BaZrO3 (R-3c) by WC -> calculated electronic band gap 3.19 eV [measured: BaZrO3 (cubic perovskite, Pm-3m): band gap 5.33 eV]
hexagonal LiBeP (P63/mmc) by DFT (r2SCAN) -> formation energy per atom -0.07 eV/atom
IrNiSi2 (Pmm2) by HSEsol -> cell volume per atom 12.2 Å³/atom
L12 Ni3Ge (Pm-3m), -0.8% uniaxial strain along [111] by DFT (PBEsol) -> lowest optical phonon frequency at Γ (imaginary shown as negative) 171.2 1/cm
BeO (P42/mnm), +1.5% biaxial strain in the (110) plane by DFT (PBEsol) -> lowest optical phonon frequency at Γ (imaginary shown as negative) 185.5 1/cm, relative permittivity εr (electronic contribution, averaged over directions) 3.058, polarization-averaged long-wavelength refractive index 1.749 [measured: unstrained BeO (P63mc): electronic permittivity 3 (optical dielectric constant), refractive index 1.71 (average index)]
Sn2Cd2Se3Te (Pm), on the lattice of Zn2Cd2Se3Te by DFT (PBEsol) -> nearest-neighbor distance averaged over all atoms 2.866 Å, average of the 4 shortest interatomic distances from the Sn site 2.981 Å
tetragonal Ti4Mo (I4/m) by HSE03 -> cell volume per atom 16.8 Å³/atom
ZnCd3Te4 (Amm2) by r²SCAN+rVV10 (remark: doubtful: it includes the strain energy of another functional's geometry) -> energy relative to the composition-weighted average of ZnTe and CdTe in their P42/mnm forms 10.87 meV atom⁻¹
rhombohedral In2LuAlS6 (R3) by MACE-MPA-0 (machine-learned potential) (remark: without LO-TO splitting) -> highest Γ-point phonon frequency 325 1/cm
orthorhombic Sr6SiGeO2 (Imm2), at 1.5 GPa by DFT (r2SCAN) -> cell parameter a 7.045 Å, lattice parameter b 9.986 Å, lattice parameter c 7.092 Å, theoretical density 4.383 g/cm3, nearest-neighbor distance averaged over all atoms 2.647 Å, shortest Ge nearest-neighbour distance 3.147 Å
Na2S3 (Fdd2) by rev-vdW-DF2 (remark: doubtful) -> effective mass of electrons 1.28 mₑ
BaCdGa (P63/mmc) by hybrid DFT (HSE06) -> elastic modulus C33 31.39 GPa, elastic modulus C44 18.60 GPa, Poisson's ratio (Hill) 0.247, vL (polycrystal) 3.078 km/s, polycrystalline shear wave velocity 1.784 km/s, Debye temperature ΘD from the average sound velocity 187.9 K
tetragonal CsLiMnTe2 (I-4m2), +1.6% biaxial strain in the (001) plane, other dimensions held by LAK (remark: not the ground state) -> net magnetization 1.00 Bohr magnetons per atom
PbNb2O6 (C2/m), +3% biaxial strain in the (001) plane, other dimensions held by DFT (r2SCAN) (remark: without LO-TO splitting) -> highest Γ-point phonon frequency 824 1/cm
rhombohedral VO3 (R-3m) by DFT (r2SCAN) -> spin polarisation in the vicinity of the Fermi level -94.03 %
rhombohedral In4AlPAs4 (R3m), -3% uniaxial strain along [11-20], other dimensions held by hybrid DFT (HSE06) -> nearest-neighbor distance averaged over all atoms 2.534 Å, shortest Al nearest-neighbour distance 2.440 Å, largest Al–ligand distance in the first coordination shell 2.532 Å
orthorhombic WMo2CoRu (Fmm2) by r²SCAN+rVV10 (remark: doubtful: the cell and its end members may not have kept one structure) -> energy relative to the composition-weighted average of WMo2Co2 and WMo2Ru2 in their I4mm forms 27.74 meV atom⁻¹
cubic TaNbAl4 (F-43m) by SCAN -> formation energy per atom -0.24 eV/atom
tetragonal K2HgSiS4 (I-42m) by PET-OMat-S (machine-learned potential) -> formation energy per atom -0.76 eV/atom
tetragonal NbIrCo2 (P4/mmm), +1.6% biaxial strain in the (110) plane, other dimensions held by hybrid DFT (HSE06) -> density of states N(E) averaged over approximately EF ± 0.2 eV 0.322 states/eV per atom, average electron speed at the Fermi level 5.142 10⁵ m/s, E(ε) − E(0) 13.44 meV atom⁻¹, average in-plane stress (tensile positive) 10.26 GPa
rhombohedral Y2In2Se (R-3m) by hybrid DFT (HSE06) -> density of states N(E) averaged over approximately EF ± 0.2 eV 0.204 states/eV per atom
LaNbO4 (I41/amd) by WC -> cell volume per atom 16.4 Å³/atom [measured: LaNbO4 (C2/c): volume 13.85 Å³/atom (diffraction)]
orthorhombic Y2AgHgGa4Al2 (C222) by WC -> density of states N(E) averaged over approximately EF ± 0.4 eV 0.290 states/eV per atom
β-MnB, +1% biaxial strain in the (100) plane by DFT (r2SCAN) -> cell parameter a 5.439 Å, lattice parameter b 2.986 Å, lattice parameter c 4.148 Å, theoretical density 6.482 g/cm3, nearest-neighbor distance averaged over all atoms 1.988 Å, shortest Mn nearest-neighbour distance 2.165 Å [measured: MnB (Pnma): a = 5.563, b = 2.977, c = 4.147 Å (300 K, diffraction, on the paper's own axes); unstrained MnB (Pnma): density 6.2 g/cm³ (288 K)]
hexagonal PtS2 (P63mc), +0.8% biaxial strain in the (0001) plane by HSE06+D3(BJ) -> calculated minimum direct band gap 1.865 eV
CaPtCu2 (R3m) by hybrid DFT (HSE06) -> density of states N(E) averaged over approximately EF ± 0.2 eV 0.288 states/eV per atom, average electron speed at the Fermi level 8.074 10⁵ m/s
ScCo (Pm-3m) by DFT (PBEsol) -> maximum site-projected spin moment 0.000 μB
cubic SnCoGe (F-43m) by r²SCAN+rVV10 -> cell volume per atom 16.9 Å³/atom
trigonal Cs4Sn3PbSb4 (P3m1), -2.4% biaxial strain in the (10-10) plane by r²SCANh -> calculated minimum direct band gap 0.609 eV
HfMnCuRh (F-43m), on the lattice of HfMnIrRh by hybrid DFT (HSE06) -> lowest optical phonon frequency at Γ (imaginary shown as negative) 124.8 1/cm
hexagonal AgAlO2 (P63/mmc), -0.75% biaxial strain in the (11-20) plane by DFT (r2SCAN) -> cell volume per atom 10.9 Å³/atom [measured: unstrained AgAlO2 (P63/mmc): volume 11.09 Å³/atom (diffraction)]
BaGa2O4 (I41/a) by hybrid DFT (HSE06) -> elastic modulus C13 103.3 GPa, elastic modulus C33 257.6 GPa, elastic modulus C44 18.68 GPa, Poisson's ratio (Hill) 0.393, vL (polycrystal) 4.956 km/s, polycrystalline shear wave velocity 2.085 km/s